First-principles data

[MACE-MPA-0 (machine-learned potential)] CaY2Zn2Au (space group I4mm): formation energy per atom = -0.5 eV/atom
[PET-OMAD-S+D3(BJ) (machine-learned potential)] InS (space group P-6m2): formation energy per atom = -0.6 eV/atom; vs experiment: InS (Pnnm): formation enthalpy -140 kJ/mol (298 K, thermochemical tables)
[PET-OMAD-S+D3(BJ) (machine-learned potential)] rhombohedral Cd4SnSeTe4 (space group R3m): formation energy per atom = -0.2 eV/atom
[r2SCAN] tetragonal ordered Hf1.5Zr0.5ZnIn (space group I4mm): formation energy per atom = -0.2 eV/atom
[PBEsol] cubic Ni5Nb (space group F-43m): formation energy per atom = -0.2 eV/atom
[MACE-MPA-0+D3(BJ) (machine-learned potential)] BaRhO6I (space group P312): formation energy per atom = -1.4 eV/atom
[r2SCAN+SOC] rhombohedral Bi2Au3NaKCs (space group R3m): formation energy per atom = -0.4 eV/atom
[r2SCAN] monoclinic Pb2SiGe2 (space group Cm): formation energy per atom = 0.2 eV/atom
[r2SCAN] monoclinic CdNaKO2 (space group C2/m): formation energy per atom = -1.3 eV/atom
[r2SCAN] orthorhombic Bi2Sr3BaO (space group Immm): formation energy per atom = -1.7 eV/atom
[MACE-MPA-0 (machine-learned potential)] hexagonal Sn2Al3RuY3 (space group P-62m): formation energy per atom = -0.7 eV/atom
[LDA] TiTaCr4 (space group F-43m): formation energy per atom = -0.1 eV/atom
[PET-OMAD-S (machine-learned potential)] orthorhombic Pd3NbTa (space group Cmcm): formation energy per atom = -0.3 eV/atom
[GAM] tetragonal InCuBe2Te4 (space group I-42m) (remark: doubtful: it includes the strain energy of another functional's geometry): formation energy per atom = 0.1 eV/atom
[HSE06] trigonal BeCaAsH (space group P3m1): formation energy per atom = -0.8 eV/atom
[r2SCAN] tetragonal SnZrTe (space group P4/nmm): formation energy per atom = -0.8 eV/atom